ZrGeTe4 (Cmc2_1, #36) / HSE06 / computed direct gap E_g^dir: 1.04 eV
In4(P2S6)3 (P21/c) / r2SCAN0 / computed direct gap E_g^dir: 3.57 eV
silver tungstate (Pnn2, #34), on the r2SCAN structure / LAK / computed direct gap E_g^dir: 2.11 eV; vs measured: optical gap 3.22 eV (at an unstated temperature, on a commercial sample)
K2CuGa3Se6 (C2/c, #15), on the r2SCAN+rVV10 structure / DD-r2SCANH with spin-orbit coupling / computed direct gap E_g^dir: 2.80 eV
filled skutterudite CeFe4P12 (Im-3) / r²SCAN / computed direct gap E_g^dir: 0.60 eV; vs measured: band gap 0.13 eV (filled skutterudite, single crystal, fit to activated behaviour)
Sr2PbO4-type cadmium stannate / HSEsol / computed direct gap E_g^dir: 2.14 eV
Ba6BiB3S12 (P2_1/c, #14) / HSE06 / computed direct gap E_g^dir: 3.51 eV
NaSb (P2_1/c, #14) / vdW-DF-cx / computed direct gap E_g^dir: 0.65 eV; vs measured: band gap 0.82 eV
hexagonal lanthanum oxysulfide / r2SCAN+D4 / computed direct gap E_g^dir: 3.59 eV
zinc-blende cadmium sulfide (F-43m, #216) / r²SCAN / computed direct gap E_g^dir: 1.54 eV; vs measured: band gap 2.42 eV (sphalerite, 298 K)
sillenite-type bismuth silicon oxide / HSEsol / computed direct gap E_g^dir: 3.91 eV
Na2Ga2GeS6 (Fdd2), on the r2SCAN structure / DD-r2SCANH with spin-orbit coupling / computed direct gap E_g^dir: 4.75 eV; vs measured: band gap 3.29 eV (orthorhombic)
beta-potassium sulfate / RPBE / computed direct gap E_g^dir: 4.97 eV
SrCd2Sb2 (P-3m1, #164) / B3LYP / computed direct gap E_g^dir: 0.76 eV
α-magnesium hydride, on the r2SCAN structure / DD-RSH-CAM / computed direct gap E_g^dir: 7.08 eV
Rb2CuCl4 (Cmce) / r2SCANh / computed direct gap E_g^dir: 2.61 eV
Sr2CdGe2OS6 (P-42_1m, #113), on the r2SCAN structure / r2SCAN0 / computed direct gap E_g^dir: 4.65 eV; vs measured: band gap 3.13 eV (powder, 295 K, diffuse reflectance)
lead sesquioxide (P2_1/c, #14), on the r2SCAN structure / LC-ωPBE / computed direct gap E_g^dir: 6.82 eV
Tl6SI4 (P4/mnc, #128) / r2SCAN0 / computed direct gap E_g^dir: 3.08 eV; vs measured: band gap 2.04 eV (direct)
magnetoplumbite-type strontium hexaferrite / HSE06 / computed direct gap E_g^dir: 3.10 eV; vs measured: smallest direct gap 1.7 eV
CsDyZnTe3 (Cmcm, #63) / LAK (remark: 4f levels left out) / computed direct gap E_g^dir: 1.89 eV; vs measured: band gap 2.12 eV (orthorhombic, approximate)
ordered In0.5Al0.5P (I-42d, #122), on the r2SCAN structure / DD-RSH-CAM with spin-orbit coupling / computed direct gap E_g^dir: 2.45 eV; vs measured: In0.5Al0.5P (alloy, F-43m): smallest direct gap 2.69 eV (film, 5 K)
K2Ce(PO4)2 (I4_1/amd, #141) / PBE0 / computed direct gap E_g^dir: 4.05 eV; vs measured: K2Ce(PO4)2 (P21/c): band gap 2.46 eV (optical absorption)
bismuthinite (bismuth sulfide) (Pnma, #62) / PBE / computed direct gap E_g^dir: 1.38 eV; vs measured: Bi2S3 (Pnma): smallest direct gap 1.7 eV (electrodeposited film)
NaAsS2 (P21/c) / r2SCAN+rVV10 / computed direct gap E_g^dir: 1.66 eV; vs measured: band gap 2.23 eV
Mg2Si (Fm-3m), on the r2SCAN structure / HSE06 with spin-orbit coupling / computed direct gap E_g^dir: 2.53 eV; vs measured: smallest direct gap 2.17 eV
YCd4O(BO3)3 (Cm, #8), on the r2SCAN structure / DD-RSH-CAM with spin-orbit coupling / computed direct gap E_g^dir: 5.48 eV
vacancy-ordered double perovskite cesium tellurium bromide / MS2 / computed direct gap E_g^dir: 2.43 eV
Tl4Ta2S11 (P-1, #2) / HSE06+D3 / computed direct gap E_g^dir: 2.13 eV
Cs2CdGe3S8 (P2_12_12_1, #19), on the r2SCAN+rVV10 structure / r2SCAN with spin-orbit coupling / computed direct gap E_g^dir: 2.71 eV; vs measured: band gap 3.38 eV (orthorhombic)
orthorhombic bixbyite manganese(III) oxide / HSE06 / computed direct gap E_g^dir: 2.26 eV; vs measured: Mn2O3 (ζ, perovskite, P-1): band gap 0.45 eV (direct)
half-Heusler titanium cobalt antimonide / HSE06 / computed direct gap E_g^dir: 2.45 eV